Calculated properties

crystal, space group, system, theory, remark, result, lab value
GaAlBP3, No. 156, -, MACE-MPA-0 (machine-learned potential), -, compression modulus 89 GPa, -
BaAgGa3, I4mm, +1.6% biaxial strain in the (001) plane, HSE, -, calculated energy gap 0.0 eV, -
Y2Au3Zn, R-3m, -, GGA-PBEsol, without LO-TO splitting, top zone-centre optical mode 208 cm-1, -
Cu2ZnSiS2Se2, Fmm2, -1% biaxial strain in the (001) plane, BLYP, -, energy difference ΔE with respect to the unstrained lattice 1.193 meV atom⁻¹; ⟨σ∥⟩ (tension positive) -0.843 GPa, -
niobium disulphide, No. 166, at a pressure of 1 GPa, r²SCAN+rVV10, -, mean atomic volume 20 Å3/atom, -
Mg6In2N, No. 225, -, HSE, -, mean atomic volume 19 Å3/atom, -
MgTa3C, No. 221, -, TM, -, calculated energy gap 0.0 eV, -
Ag2Zn2In2TeSe5, No. 1, -, r²SCAN, -, mass density 5.599 g cm⁻³; average nearest-neighbour interatomic distance 2.516 Å; a 7.329 Å; b lattice parameter 7.356 Å; c-axis lattice parameter 7.405 Å; Te–neighbour distance averaged over the 4 closest atoms 2.702 Å, -
ThCr2Si2-type LaCo2P2, -, at a pressure of 2 GPa, HSE, -, total magnetic moment per atom 0.3 μ_B/atom, "LaCo2P2 (I4/mmm): net moment 0.184 μB/atom (at 2 K, from Arrott plots of the magnetisation, on a single crystal)"
Cd6SeS3Te2, No. 5, -, GGA-PBEsol, -, hole effective mass (harmonic mean over directions) 0.166 m₀; polycrystalline shear modulus in the Voigt-Reuss-Hill approximation 15.44 GPa; aggregate Young's modulus Y (VRH) 42.13 GPa; highest Γ-point phonon frequency of the simulation cell 265.6 cm-1; energy relative to the composition-weighted average of Cd3Se2Te and Cd3S2Te in their I-4m2 forms 1.120 meV atom⁻¹; Poisson's ratio νH in the Hill approximation 0.365, -
Mg2ZnBN3, No. 194, -, r²SCAN, -, "calculated direct gap Eg,dir 1.270 eV", -
BaGa2O4, P6322, on the lattice of BaAl2O4, HSE, -, average nearest-neighbour interatomic distance 1.946 Å; avg. NN distance at the Ga site (4 neighbors) 1.810 Å, -